DFT results

With DFT-r2SCAN, we obtain for monoclinic WNiO$_{4}$ ((100) biaxial strain, ε = -1.5%) (remark: not the ground state; without LO-TO splitting) a highest-frequency Γ mode without LO–TO splitting of 881 cm^-1. When unstrained WNiO4 (monoclinic wolframite, P2/c) is measured, the highest zone-centre phonon is 892 cm⁻¹ (single crystal, 300 K, polarized Raman scattering).
With r²SCAN+rVV10, we obtain for NiCaBa (space group P2$_{1}$/m) (uniaxially strained by +2% along [100]) a cell volume per atom of 34.7 Å^3/atom.